1T-ZrSe₂ [P3̄m1]
functional: LDA
volume: 23.3 A^3/atom

Ru₂CoPtSi₈ [R3m]
functional: PET-OMat-S (machine-learned potential)
volume: 14.9 A^3/atom

Mn₂Ge₂Se₃Te [Pm], -1.6% uniaxial strain along [100]
functional: rev-vdW-DF2
volume: 22.0 A^3/atom

Sc₃C₂I [P3̄m1]
functional: PBEsol
volume: 16.5 A^3/atom

PbMgFeH₆ [F4̄3m]
functional: SevenNet-0 (machine-learned potential)
volume: 8.9 A^3/atom

BaSrPt₂O₆ [P6̄m2], at 7.5 GPa
functional: PBEsol
volume: 13.5 A^3/atom

GaAl₂P₂As [Cm], +1% biaxial strain in the (001) plane
functional: GFN1-xTB (tight binding)
volume: 22.2 A^3/atom

AuCrTe2 [P-3m1]
functional: PBE
volume: 23.9 A^3/atom

Fe₃Co₂Ni₇ [Pmm2]
functional: EAM (force field)
volume: 11.1 A^3/atom

Hf₃Zr₂TiN₆ [Cm]
functional: PBE
volume: 11.5 A^3/atom

Ca2ZrTiO6 [P4/mmm]
functional: PBEsol
volume: 12.6 A^3/atom

Mg₂Zn₂S₂SeTe [P1], -1% biaxial strain in the (001) plane
functional: PBE
volume: 24.5 A^3/atom

magnesite (MgCO₃)
functional: PBE+D3
volume: 9.7 A^3/atom
measured: volume 9.31 Å³/atom (297 K, diffraction)

P-AuBr, -4.5% uniaxial strain along [100]
functional: PBE+D3(BJ)
volume: 27.1 A^3/atom
measured: unstrained AuBr (P42/ncm): volume 28.02 Å³/atom (diffraction)

ideal β-cristobalite GeO₂
functional: PBE
remark: doubtful
volume: 21.3 A^3/atom
measured: GeO2 (P42/mnm): volume 9.20 Å³/atom (diffraction)

tetragonal BaTiO3 [P4mm], +0.8% biaxial strain in the (110) plane
functional: PBE
volume: 13.5 A^3/atom
measured: unstrained BaTiO3 (P4mm): volume 12.86 Å³/atom (diffraction)

InGaPSb [P3m1], +0.5% biaxial strain in the (0001) plane
functional: PET-OMat-S (machine-learned potential)
volume: 28.4 A^3/atom

SiO₂ [P6₅22]
functional: r2SCAN
volume: 18.0 A^3/atom
measured: SiO2 (P3121): volume 12.62 Å³/atom (diffraction)

SrHgPBr [Pmm2], +1% uniaxial strain along [010]
functional: revPBE+D3(BJ)
volume: 28.7 A^3/atom

Na₃ScI₆ [Fm3̄m], at 1.5 GPa
functional: PBE
volume: 39.0 A^3/atom

PdSeS [Pca21], +1.5% uniaxial strain along [010]
functional: rev-vdW-DF2
volume: 20.4 A^3/atom

Sn₂N₂S [Immm]
functional: revPBE
volume: 18.3 A^3/atom

Tb₃Al [Pm3̄m], +1% uniaxial strain along [111]
functional: PBE
volume: 26.8 A^3/atom

InGaSSe [R3m]
functional: rev-vdW-DF2
volume: 25.6 A^3/atom